Simulation summary

Task: estimate the PBE result for Ga2AsSb [R3m] (on the lattice of In2AsSb).
Answer: elastic stiffness c44 20.99 GPa, νH 0.018, longitudinal sound speed in the polycrystalline material 3.239 km/s, transverse sound velocity vt of the polycrystalline aggregate 2.269 km/s and Debye temperature (elastic) 228.6 K

Task: estimate the PBE+U result for Ca₃NiTiO₆ [R3̄c, no. 167].
Answer: largest local spin magnetic moment μ_spin 1.760 Bohr magnetons

Task: estimate the r2SCAN result for Ga₂NP [P3m1, no. 156].
Answer: density of electronic states g(E) within roughly 0.4 eV on either side of the Fermi level 0.151 states/eV per atom

Q: What does HSE06@PBE give for BaPbSn₂O₆ [Amm2, no. 38] (+3% biaxial strain in the (001) plane)?
A: The calculated band gap is 1.63 eV.

Q: What does rev-vdW-DF2 give for YIn3Al2N6 [Cm]?
A: The cell volume per atom is 14.4 Å³ per atom.

Task: estimate the PET-OMat-S+D3(BJ) (machine-learned potential) result for HfZrSnSe₆ [P3m1, no. 156].
Answer: isotropic shear modulus μ (Hill approximation) 24.25 GPa, Young's modulus E in the Hill approximation 60.11 GPa, elastic stiffness c11 110.9 GPa, elastic stiffness c12 28.90 GPa, elastic stiffness c13 11.91 GPa and elastic stiffness c33 50.36 GPa

Task: estimate the PBE result for InAl₅Sb₆ [P31m, no. 157] (-2.4% biaxial strain in the (10-10) plane).
Answer: hole effective mass (harmonic mean over directions) 0.191 m_0, strain-induced change in total energy 11.09 meV atom⁻¹ and average in-plane stress (tensile positive) -2.384 GPa

Q: What does optB86b-vdW give for AlB₃As₄ [Amm2, no. 38]?
A: The electron band mass is 0.31 m_0.

Task: estimate the LDA result for zinc-blende BN (-3% uniaxial strain along [111]) (remark: without LO-TO splitting).
Answer: highest-frequency Γ mode without LO–TO splitting 1165 cm^-1
Experiment gives unstrained BN (zinc blende, F-43m) a highest zone-centre phonon of 1055 cm⁻¹ (UV Raman).

Q: What does MACE-MPA-0 (machine-learned potential) give for ordered SnZr₀.₅Ti₀.₅O₃ [P4mm, no. 99] (remark: doubtful: it relaxed to a cell whose proportions differ from the given one's by over 8%)?
A: The lowest zone-center optical phonon frequency (negative if imaginary) is -25.98 cm^-1.

Task: estimate the PBE result for ordered Hf₀.₅Ti₀.₅FeH [Amm2, no. 38] (+0.8% biaxial strain in the (001) plane).
Answer: cell volume per atom 10.5 Å³ per atom

Q: What does MACE-MPA-0 (machine-learned potential) give for ordered Mg₀.₅Zn₀.₅O [P3m1, no. 156] (+3% biaxial strain in the (11-20) plane)?
A: The lowest zone-center optical phonon frequency (negative if imaginary) is 122.6 cm^-1.

Task: estimate the PBEsol result for wurtzite HgS [P6₃mc, no. 186] (on the lattice of CdS) (remark: doubtful).
Answer: elastic stiffness c44 10.26 GPa, νH 0.427, longitudinal sound speed in the polycrystalline material 3.340 km/s, transverse sound velocity vt of the polycrystalline aggregate 1.194 km/s and Debye temperature (elastic) 138.0 K
As measured, unstrained HgS (cinnabar, P3121) has a longitudinal speed of sound of 2.4 km/s and a transverse speed of sound of 1.27 km/s. As measured, unstrained HgS (phase not stated) has a Debye temperature of 152 K (calorimetric, extrapolated to 0 K).

Task: estimate the PET-OMat-S (machine-learned potential) result for IrNi [P4/mmm, no. 123] (on the lattice of CoNi).
Answer: isotropic shear modulus μ (Hill approximation) 233.1 GPa, Young's modulus E in the Hill approximation 618.2 GPa, elastic stiffness c11 1061 GPa, elastic stiffness c12 394.0 GPa, elastic stiffness c13 459.1 GPa and elastic stiffness c33 683.3 GPa

Task: estimate the PBE result for BeNi [Pm-3m] (+1.6% biaxial strain in the (001) plane).
Answer: cell volume per atom 9.1 Å³ per atom

Q: What does PBEsol give for LaPdFeGe₂ [F222, no. 22] (-0.8% biaxial strain in the (001) plane)?
A: The cell volume per atom is 18.1 Å³ per atom.

Q: What does PBE give for MnFePtNi5 [Imma] (remark: doubtful: it includes the strain energy of another functional's geometry)?
A: The E_f is -0.17 eV per atom.

Task: estimate the PET-MAD-S 1.6 (machine-learned potential) result for ordered CdSe₀.₇₅Te₀.₂₅ [Pmm2, no. 25].
Answer: bulk modulus K 44 GPa

Task: estimate the LDA result for CoFeSe₂ [P4̄m2, no. 115] (remark: doubtful).
Answer: density of electronic states g(E) within roughly 0.2 eV on either side of the Fermi level 0.489 states/eV per atom

Q: What does HSE06 give for a sheet of ZnI2?
A: The calculated lowest direct band-gap energy E_dir is 3.981 eV.

Task: estimate the r2SCAN result for Ca₃SiSe [Imma, no. 74] (-2% biaxial strain in the (001) plane).
Answer: longest Si–X distance (X = first-shell neighbor) 3.023 Å and lattice strain Δd/d0 of the (001) planes 1.760 %

Task: estimate the PBE result for GeSiO4 [C2] (-0.75% uniaxial strain along [100]) (remark: doubtful).
Answer: hole effective mass (harmonic mean over directions) 4.426 m_0

Task: estimate the PBE result for PbZnSe₂ [P3m1, no. 156] (at 1 GPa).
Answer: calculated band gap 0.64 eV

Q: What does r2SCAN give for ordered In₀.₅Ga₀.₅As [P3m1, no. 156] (-0.8% biaxial strain in the (0001) plane)?
A: The lowest zone-center optical phonon frequency (negative if imaginary) is 37.42 cm^-1.